Simulation summary

Li2BeGeSe4 (Pmn21) / HSE06 / calculated least direct gap: 2.21 eV / calculated band gap with spin-orbit coupling: 2.00 eV
CuGe2BP4 (I-4) / HSE06 / calculated band gap: 0.76 eV
monoclinic In21 Li17 O40 (No. 8) / r2SCAN / magnetic moment: 0.00 μB per atom
tetragonal K1 Mn1 Se2 (No. 122) / r2SCAN / formation energy: -1.00 eV per atom
rhombohedral germanium(II) selenide (GeSe) (No. 166) / HSE06 / calculated least direct gap: 1.49 eV; vs experimental value: GeSe (orthorhombic layered, Pnma): smallest direct gap 1.21 eV (300 K, photoreflectance)
tetragonal ordered Mg0.5Cd0.5SnAs2 (No. 82) / r2SCAN / bulk modulus: 54 GPa
trigonal In2 O6 Sc1 Ta1 (No. 149) / HSE06 / calculated band gap: 3.84 eV
orthorhombic Bi1 Cu1 Li1 S4 Sb1 (No. 31) / r2SCAN+D4 / formation energy: -0.58 eV per atom
orthorhombic Bi1 Ga1 Se3 (No. 40) / HSE06 / calculated band gap: 1.90 eV
rhombohedral Be1 H1 N2 O1 Re1 (No. 160) / r2SCAN+rVV10 / density: 8.26 g/cm³ / energy above competing phases: 29 meV/atom / cohesive energy: 5.61 eV/atom
trigonal K1 P4 Y1 Zn4 (No. 164) / r2SCAN+rVV10 / magnetic moment: 0.00 μB per atom
monoclinic As1 Ca1 Mg2 P1 (No. 11) / r2SCAN / magnetic moment: 0.00 μB per atom
monoclinic Cs1 Rb1 Si1 Te3 (No. 12) / r2SCAN+rVV10 / mean surface energy of the equilibrium shape: 0.20 J/m² / share of the equilibrium shape on its main form of face: 43 % / flatness of the equilibrium shape: 1.22 / elongation of the equilibrium shape: 1.21 / sphericity of the equilibrium shape: 0.90 / formation energy of a 5 nm particle: -0.749 eV per atom
MgCoFeO4 (Imma) / r2SCAN / calculated band gap: 1.27 eV
CsZr2N3 (I4/mmm) / the study of doping limits (r2SCAN, against HSE06's band edges) / p-type doping limit above the valence-band top: 0.50 eV / n-type doping limit below the conduction-band bottom: -0.67 eV
Fe2Co3Al (P-3m1) / r2SCAN / formation energy: -0.34 eV per atom
Cs2CdSe2 (Ibam), (010) surface / r2SCAN+rVV10 / ionization energy: 3.65 eV
K2Zn2ZrS5 (C2/m), start: r²SCAN / G0W0 from r2SCAN / least direct gap by G0W0 from r2SCAN: 2.14 eV / excess of the least direct gap over the band gap by G0W0 from r2SCAN: 0.02 eV
orthorhombic ordered In0.5Ga0.5Te (No. 61) / the study of doping limits (r2SCAN+rVV10, against HSE06's band edges) / n-type doping limit below the conduction-band bottom: -0.37 eV / p-type doping limit above the valence-band top: -0.71 eV
Au5Bi2Sb4 (C2/c), (100) surface / r2SCAN+D4 / work function: 4.45 eV
stibiocolumbite (NbSbO4) / HSE06 / calculated band gap: 3.73 eV; vs experimental value: band gap 3.1 eV (powder)
sinoite (disilicon dinitride oxide), (100) surface / r2SCAN / surface energy: 2.72 J/m²
CsAlTiO4 (Pna21) / r2SCAN+rVV10 / volume: 17.9 Å³ per atom
Sn3S4 (P21/c) / HSE06+D3 / calculated band gap: 1.29 eV